Task: estimate the hybrid DFT (HSE06) result for Fe1 P4 Si4 (P1).
Answer: calculated E$_g$ 1.9 eV
Measurements on it find a band gap of 1.18 eV (powder, diffuse reflectance).

Q: What does hybrid DFT (HSE06) give for Ga2 Sn1 Te1 (I$\bar{4}$2d)?
A: The calculated E$_g$ is 0.7 eV.

Task: estimate the hybrid DFT (HSE06) result for Al1 O6 Y3 (Pnnm).
Answer: calculated E$_g$ 3.6 eV

Q: What does hybrid DFT (HSE06) give for Ca2FeTaO6 (P21/m)?
A: The calculated E$_g$ is 3.4 eV.